Calculated properties

formula & space group & case & expt. & functional & remark & result \\
\hline
WCu$_5$Al$_4$ & P4/mmm, no. 123 & - & - & SevenNet-l3i5 (machine-learned potential) & doubtful: it relaxed to a cell whose proportions differ from the given one's by over 8% & elastic stiffness coefficient c$_{44}$ 33.24 GPa; ν (Hill average) 0.429; v$_L$ (polycrystal) 4.570 km s⁻¹; transverse wave speed c$_T$ in a polycrystalline solid 1.609 km s⁻¹; θ$_D$ from the mean sound velocity 228.5 K \\
GaAlBP$_3$ & Imm2, no. 44 & in the GaAlBAs$_3$ lattice & - & LDA & - & calculated direct gap E$_g$,dir 0.977 eV \\
KNaLi$_2$S$_2$ & P4mm, no. 99 & - & - & PET-MAD-S 1.6 (machine-learned potential) & - & volume 20 Å3/atom \\
NiAu$_5$ & Cmmm, no. 65 & - & - & SevenNet-l3i5 (machine-learned potential) & - & lowest q = 0 optical phonon frequency ν$_{opt}$ (minus sign if imaginary) 49.23 cm^-1 \\
Mg$_4$ZnS$_5$ & I4/m, no. 87 & - & - & PBEsol & - & formation enthalpy -1.3 eV atom⁻¹ \\
Rb$_2$CdF$_2$I$_2$ & I4/mmm, no. 139 & (001)-plane biaxial strain: -1% & - & PBEsol+D3(BJ) & - & volume 26 Å3/atom \\
HfAuAl & F$\bar{4}$3m, no. 216 & - & - & r2SCAN & - & bulk modulus B 137 GPa \\
Mo7Ir & I4/mmm & - & - & LDA & - & mean density of states in a window of roughly ±0.2 eV centred on E$_F$ 1.018 states/eV per atom \\
AlNiF$_6$ & R$\bar{3}$, no. 148 & in the CrNiF$_6$ lattice & - & r2SCAN & without LO-TO splitting & maximum zone-center phonon frequency (no LO-TO splitting) 634 cm^-1 \\
MnNiSi$_4$ & P4/mmm, no. 123 & - & - & optB86b-vdW & - & lowest q = 0 optical phonon frequency ν$_{opt}$ (minus sign if imaginary) 90.57 cm^-1 \\
ScYO3 & R-3 & - & - & r2SCAN & - & formation enthalpy -3.9 eV atom⁻¹ \\
AgInTe$_2$ & R3m, no. 160 & - & AgInTe2 (I-42d): volume = 33.02 Å³/atom (diffraction) & PBEsol & - & volume 33 Å3/atom \\